First-principles data

[optB88-vdW] SnMoSe4 in P-3m1: electronic density of states near the Fermi level (within about 0.4 eV) = 0.314 states/eV per atom
[DFT-PBEsol] Mg10AlAs in Amm2, uniaxial [010] strain of +2.4% (remark: doubtful): ΔE vs. the undeformed cell = 2.025 meV atom⁻¹
[DFT-PBEsol] brownmillerite Sr2In2O5: mass density = 5.801 g/cm3, avg. NN distance rNN = 2.159 angstrom, lattice parameter a = 15.71 angstrom, b-axis lattice constant = 6.063 angstrom, c lattice constant = 5.829 angstrom, mean Sr-site bond distance (CN = 7) = 2.630 angstrom; vs experiment: a = 15.84, b = 6.049, c = 5.81 Å (diffraction, on the paper's own axes)
[SevenNet-l3i5 (machine-learned potential)] KBiF4 in R-3m: mean atomic volume = 17.7 Å3/atom